Calculated properties

Crystal & Space group & System & observed & Theory & Remark & top zone-centre optical mode [cm-1] \\
\hline
Cd$_3$Hg$_2$Se$_3$Te$_2$ & Cm & - & - & PET-OMat-S (machine-learned potential) & without LO-TO splitting & 173 \\
ordered In$_{0.25}$Ga$_{0.75}$N & Pmm2 & - & - & r2SCAN & without LO-TO splitting & 685 \\
HgCN$_2$ & R$\bar{3}$m & - & - & PET-OMAD-S (machine-learned potential) & without LO-TO splitting & 1969 \\
LaTi$_2$InC & P4/mmm & - & - & r2SCAN & doubtful: the cells may be in different spin or electronic states, so their differences needn't come from the stated change; without LO-TO splitting & 489 \\
Zr$_2$InN MAX phase & - & +2% equibiaxial strain in (11$\bar{2}$0), other strain components zero & - & r2SCAN & without LO-TO splitting & 492 \\
HfWCu & P4/nmm & - & - & PET-MAD-S 1.6 (machine-learned potential) & without LO-TO splitting & 185 \\
CuAlS2 & P-4m2 & - & CuAlS2 (I-42d): highest zone-centre phonon 446 cm⁻¹ (single crystal, 300 K, Raman scattering) & PBEsol & without LO-TO splitting & 450 \\
AgNi2VS4 & P-42m & -1.2% uniaxial strain along [110] & - & PBEsol & without LO-TO splitting & 447 \\